| crystal | space group | theory | result | measured |
|---|---|---|---|---|
| monoclinic Fe(SeO3)F | P2_1/c | r2SCAN+U | volume 12.9 Å^3/atom | volume = 12.81 Å³/atom (293 K, diffraction) |
| CdSiP2 | I-42d | PBEsol, with HSE06's band energies | relative contribution of acoustic phonons to the resistivity for conduction electrons, to the nearest 5 per cent 20 %; electron momentum relaxation time 100 fs; electron mobility μe along the most favorable axis, from full electron–phonon matrix elements 600 cm2/V·s; magnitude of the thermoelectric power α for electron doping of 10¹⁸ cm⁻³ within that model 320 μV/K; m*_DOS (electrons, HSE06 bands) 0.36 m_e; electron mobility perpendicular to the c axis in a tetragonal, trigonal or hexagonal crystal 600 cm2/V·s | - |